Simulation summary

1. gallium arsenide GaAs: DFT-LDA V/N 22 A^3/atom [experiment: volume = 22.59 Å³/atom (diffraction)]
2. intermetallic PtCu₂ (P2₁/m): EAM (force field) V/N 12 A^3/atom
3. high tridymite (SiO₂): SevenNet-0 (machine-learned potential) V/N 17 A^3/atom [experiment: volume = 15.23 Å³/atom (diffraction)]
4. CsYCdTe₂Se (Cmcm): PET-OMat-S+D3(BJ) (machine-learned potential) V/N 34 A^3/atom
5. sodium tin oxide Na₄SnO₃ (Cc): SevenNet-0 (machine-learned potential) V/N 17 A^3/atom
6. indium gallium aluminum nitride InGaAl₄N₆ (Pm): DFT (PBE) V/N 12 A^3/atom
7. CuSO₄ (Cmcm): MACE-MPA-0 (machine-learned potential) V/N 12 A^3/atom [experiment: CuSO4 (Pnma): volume = 11.36 Å³/atom (diffraction)]
8. cadmium mercury sulfide CdHgS₂ (P3m1): DFT (PBE) V/N 26 A^3/atom
9. intermetallic NbMo (R3̄m): PET-OMat-S (machine-learned potential) V/N 17 A^3/atom
10. intermetallic Sc₄AlCu₃ (Im3̄m): DFT (PBE) V/N 18 A^3/atom
11. MgZn3O4 (P-43m): DFT-LDA V/N 11 A^3/atom
12. Ta₂SiC (P4/mmm): r2SCAN meta-GGA V/N 14 A^3/atom